{"formula": "KTaS3", "sg": "Pm-3m", "xc": "PET-MAD-S 1.6 (machine-learned potential)", "bulk modulus [GPa]": 90}
{"formula": "YTl", "sg": "R-3m", "xc": "DFT-PBEsol", "bulk modulus [GPa]": 62}
{"formula": "YRh3Al", "sg": "Pm-3m", "xc": "DFT-PBEsol", "bulk modulus [GPa]": 135}
{"formula": "rock-salt YSe", "sg": "Fm-3m", "xc": "PET-OMat-S (machine-learned potential)", "bulk modulus [GPa]": 75, "measured": "bulk modulus 82 GPa (powder, high-pressure energy-dispersive XRD)"}
{"formula": "alpha-ThSi2-type LaSi2", "sg": "I41/amd", "xc": "DFT-PBEsol", "bulk modulus [GPa]": 86}
{"formula": "Ru3Rh", "sg": "Pm-3m", "xc": "DFT-PBEsol", "bulk modulus [GPa]": 333}
{"formula": "PtS", "sg": "P42/mmc", "case": "10 GPa", "xc": "PET-OMAD-S (machine-learned potential)", "bulk modulus [GPa]": 186}
{"formula": "ZnSO4", "sg": "I-4", "xc": "DFT-PBEsol", "bulk modulus [GPa]": 19}